Calculated properties

* CdI2-type hafnium diselenide, biaxially strained by +1.5% in the (0001) plane: SevenNet-0+D3(BJ) (machine-learned potential) (remark: without LO-TO splitting) ω_max(Γ) 200 cm⁻¹
* TaSbO5 [I4mm], at 5 GPa: optB86b-vdW (remark: doubtful) orientationally averaged effective hole mass (harmonic average) 1.476 m_e
* rock-salt titanium carbide [Fm-3m, #225], biaxially strained by +0.75% in the (001) plane: PBE minimum optical phonon frequency ω_min at the Γ point (imaginary modes negative) 493.1 cm⁻¹
* Hf2CN [C2/m], C2/m order: PET-OMat-S (machine-learned potential) formation energy from the elements -1.5 eV per atom
* ordered Sn0.125Si0.875 [Pmm2, #25]: HSE06 calculated smallest valence-to-conduction band gap at the same k-point 0.955 eV
* Rb2Se5 [P2_12_12_1, #19]: PET-OMat-S (machine-learned potential) volume 36 A^3/atom; vs expt.: volume = 32.22 Å³/atom (diffraction)
* SrNi5 [P6/mmm], on the lattice of LaNi5: PBEsol magnetic moment 0.4 μ_B/atom
* LaPt5 [P6/mmm, #191], applied [1-100]–[11-20] shear of +5.4%: r2SCAN strain energy 11.28 meV atom⁻¹, shear stress τ 3.591 GPa
* tetragonal strontium hafnate [I4/mcm, #140], -2.25% equibiaxial strain in (001), other strain components zero: PBEsol strain energy 15.95 meV atom⁻¹, average in-plane stress (tensile positive) -8.876 GPa
* indium monosulfide [Fm-3m, #225]: RPBE calculated band gap 0.0 eV; vs expt.: InS (orthorhombic, Pnnm): band gap = 1.9 eV
* CsCrS2 [R-3m, #166]: r2SCAN calculated band gap 1.7 eV
* ordered Ga0.5In0.5ZrN2 [Cmmm, #65]: PBEsol volume 12 A^3/atom
* D022 VNi3, uniaxially strained by +0.5% along [001]: LDA electronic DOS in a window of about ±0.2 eV centered on the Fermi energy 0.665 states/eV per atom, average Fermi velocity 2.742 10⁵ m/s
* Fe2PtNi [Pmmm, #47], uniaxially strained by -1.2% along [010]: PBEsol magnetic moment 1.6 μ_B/atom
* ordered In0.5Ga0.5Se0.5Te0.5 [R3m, #160], biaxially strained by -3% in the (0001) plane: PET-OMAD-S+D3(BJ) (machine-learned potential) strain energy 13.93 meV atom⁻¹, average in-plane stress (tensile positive) -2.888 GPa
* ordered Hf0.75Ti0.25S2 [P2/m, #10]: HSE06 calculated band gap 1.1 eV
* CoNiSi2 [Pmn2_1, #31]: PET-OMat-S (machine-learned potential) volume 12 A^3/atom
* ordered Zr0.75Hf0.25O2 [P-4m2, #115], biaxially strained by -1% in the (001) plane: PBEsol lattice parameter along the a axis 3.542 Å, length of lattice vector c 10.38 Å, theoretical density 7.399 g cm⁻³, mean nearest-neighbor separation 2.062 Å, shortest Zr–neighbor distance in the first coordination shell 2.065 Å, longest Zr–neighbour distance in the first coordination sphere 2.066 Å
* GaAlBAs3 [C222_1, #20]: MACE-MPA-0 (machine-learned potential) bulk modulus B_0 75 GPa
* SrTaSbO6 [F-43m, #216]: HSE03 calculated smallest valence-to-conduction band gap at the same k-point 4.400 eV
* BiAsPI [P3m1], at 2 GPa: PBE+D3 electronic DOS in a window of about ±0.4 eV centered on the Fermi energy 0.375 states/eV per atom
* Y2Sc2InN5 [I4/mmm, #139]: PBE lattice parameter along the a axis 3.346 Å, length of lattice vector c 23.63 Å, theoretical density 5.679 g cm⁻³, mean nearest-neighbor separation 2.276 Å, shortest In–neighbor distance in the first coordination shell 2.366 Å, longest In–neighbour distance in the first coordination sphere 2.515 Å
* HfTi2VS8 [P2/m, #10]: PBEsol formation energy from the elements -1.2 eV per atom
* Cu4In3AlO8 [C2/m], +1.5% biaxial strain in the (001) plane: PBEsol (remark: doubtful) orientationally averaged effective hole mass (harmonic average) 3.436 m_e